First-principles data

crystal  space group  case  lab value  theory  result
HoCoC  P42/mmc  at 2.5 GPa  -  GGA-PBEsol  lattice parameter a 3.560 Å; c 6.705 Å; volumetric mass density 9.221 g/cc; avg. NN distance r$_{NN}$ 2.002 Å; minimum distance from Co to its nearest neighbors 1.780 Å; distance from Co to its farthest first-shell neighbor 1.780 Å
Pb$_4$STe$_3$  P4/mmm, #123  +1% uniaxial strain along [001]  -  HSE06 hybrid DFT  lattice parameter a 4.522 Å; c 12.91 Å; volumetric mass density 7.823 g/cc; avg. NN distance r$_{NN}$ 3.135 Å; minimum distance from Te to its nearest neighbors 3.198 Å; distance from Te to its farthest first-shell neighbor 3.425 Å
CoPt$_6$Cu$_5$  Immm, #71  -  -  r2SCAN meta-GGA  lattice parameter a 3.876 Å; b-axis length 7.193 Å; c 11.62 Å; volumetric mass density 15.86 g/cc; avg. NN distance r$_{NN}$ 2.637 Å
Ru5Ge  Cmmm  -  -  r2SCAN meta-GGA  lattice parameter a 3.776 Å; b-axis length 11.60 Å; c 3.787 Å; volumetric mass density 11.57 g/cc; avg. NN distance r$_{NN}$ 2.609 Å; minimum distance from Ge to its nearest neighbors 2.674 Å
Hf$_2$ZrTiN$_4$  C2/m, #12  -3% biaxial strain in the (100) plane  -  r2SCAN meta-GGA  lattice parameter a 10.72 Å; b-axis length 3.075 Å; c 5.327 Å; volumetric mass density 10.58 g/cc; avg. NN distance r$_{NN}$ 2.187 Å; minimum distance from Ti to its nearest neighbors 2.195 Å
Y$_2$Pt$_2$In  P4/mbm, #127  -  -  GGA-PBEsol  lattice parameter a 7.696 Å; c 3.608 Å; volumetric mass density 10.61 g/cc; avg. NN distance r$_{NN}$ 2.865 Å
Ba6Re2N6O  R-3  -  -  GGA-PBEsol  lattice parameter a 8.050 Å; c 17.09 Å; volumetric mass density 6.732 g/cc; avg. NN distance r$_{NN}$ 2.220 Å; minimum distance from N to its nearest neighbors 1.810 Å; distance from N to its farthest first-shell neighbor 1.810 Å
WMoGeSi$_3$  P4mm, #99  +1.5% biaxial strain in the (001) plane  -  r2SCAN meta-GGA  lattice parameter a 3.284 Å; c 7.874 Å; volumetric mass density 8.538 g/cc; avg. NN distance r$_{NN}$ 2.581 Å; minimum distance from Ge to its nearest neighbors 2.603 Å; distance from Ge to its farthest first-shell neighbor 2.718 Å
Tl2WBr6  Fm-3m  -1% biaxial strain in the (111) plane  -  r2SCAN meta-GGA  lattice parameter a 10.30 Å; volumetric mass density 6.524 g/cc; avg. NN distance r$_{NN}$ 2.760 Å; minimum distance from W to its nearest neighbors 2.514 Å; distance from W to its farthest first-shell neighbor 2.514 Å; strain along the (111) plane normal 0.709 %
C$_5$H$_{10}$N$_2$NiO$_8$  P-1, #2  at 2 GPa  C5H10N2NiO8 (P-1): a = 6.109, b = 7.691, c = 10.741 Å (single crystal, 200 K, single-crystal X-ray diffraction, on the paper's own axes)  r2SCAN+rVV10  lattice parameter a 5.911 Å; b-axis length 7.203 Å; c 10.71 Å; volumetric mass density 2.151 g/cc; avg. NN distance r$_{NN}$ 1.136 Å; minimum distance from Ni to its nearest neighbors 1.985 Å
TaV5Rh2  P-4m2  +2% biaxial strain in the (001) plane  -  r2SCAN meta-GGA  lattice parameter a 4.903 Å; c 4.817 Å; volumetric mass density 9.197 g/cc; avg. NN distance r$_{NN}$ 2.485 Å; minimum distance from Rh to its nearest neighbors 2.680 Å; distance from Rh to its farthest first-shell neighbor 2.739 Å
Ti3Mo2C2N3  R3m  -  -  r2SCAN meta-GGA  lattice parameter a 3.022 Å; c 37.78 Å; volumetric mass density 6.694 g/cc; avg. NN distance r$_{NN}$ 2.122 Å; minimum distance from Mo to its nearest neighbors 2.125 Å; distance from Mo to its farthest first-shell neighbor 2.261 Å
TiSiO$_4$ (titanium orthosilicate)  Pmmm, #47  -  -  GGA-PBEsol  lattice parameter a 2.797 Å; b-axis length 6.261 Å; c 6.289 Å; volumetric mass density 4.220 g/cc; avg. NN distance r$_{NN}$ 1.836 Å; minimum distance from Ti to its nearest neighbors 1.871 Å
C12H8N2Te4  P-1  -  -  r2SCAN+D3(BJ)  lattice parameter a 3.458 Å; b-axis length 9.225 Å; c 10.73 Å; volumetric mass density 3.421 g/cc; avg. NN distance r$_{NN}$ 1.345 Å; minimum distance from Te to its nearest neighbors 1.709 Å
K$_2$Ti$_4$O$_9$ (potassium tetratitanate)  C2/m, #12  -  a = 18.25, b = 3.79, c = 12.01 Å (on the paper's own axes)  HSE06 hybrid DFT  lattice parameter a 18.55 Å; b-axis length 3.764 Å; c 12.01 Å; volumetric mass density 3.427 g/cc; avg. NN distance r$_{NN}$ 1.937 Å; ∠(a, c) of the conventional cell 107.0 °
TmMn2Ge2  I4/mmm  +3% biaxial strain in the (110) plane  unstrained TmMn2Ge2 (I4/mmm): a = 3.954, c = 10.823 Å (polycrystal, 300 K, powder X-ray diffraction)  GGA-PBEsol  lattice parameter a 3.914 Å; c 11.01 Å; volumetric mass density 8.361 g/cc; avg. NN distance r$_{NN}$ 2.538 Å; minimum distance from Mn to its nearest neighbors 2.419 Å; distance from Mn to its farthest first-shell neighbor 2.419 Å